DFT results

crystal	space group	case	expt.	functional	calculated smallest direct gap [eV]
LiOH	P4/nmm, tetragonal	+1.5% uniaxial strain along [100], other dimensions held	-	HSE06@PBE	6.081
anatase HfO2	I41/amd, tetragonal	-	HfO2 (monoclinic, P21/c): smallest direct gap 5.61 eV (powder, 300 K, diffuse reflectance)	PBE0@PBE	7.240
TiO2	P42/mnm, tetragonal	on the lattice of SnO2	unstrained TiO2 (anatase, I41/amd): smallest direct gap 3.5 eV	GW (G₀W₀@PBE)	2.507
Hf5S3Se7	P3m1, trigonal	-	-	hybrid DFT (HSE06)	1.951
Zn2GeSiN4	P21, monoclinic	+2.25% shear strain between [001] and [010]	-	DFT (r2SCAN)	3.157
Sn3S5Se	P3m1	-1.5% uniaxial strain along [0001]	-	HSE06@PBE	1.950
Cd2SeTe	P-4m2, tetragonal	-	-	WC	0.343
AuGaF4	Cmmm, orthorhombic	on the lattice of AuScF4	-	B3LYP	2.391
GaAlO3	Cc, monoclinic	on the lattice of InAlO3	GaAlO3 (alloy, R-3c): band gap 6.45 eV (film, XPS energy-loss onset)	WC	2.031
Ruddlesden-Popper Ba2ZrO4	I4/mmm	-	-	GW (G₀W₀@PBEsol)	4.937
Y2TaNbO8	P2, monoclinic	at 8 GPa	-	DFT (r2SCAN)	4.302
InAlN2	I-42d	-	Al0.5In0.5N (alloy, wurtzite, P63mc): optical gap 2.56 eV (film, sputtered on sapphire, degenerate n-type 10^20-10^21 cm-3, Burstein-Moss shifted)	DFT-PBE	1.295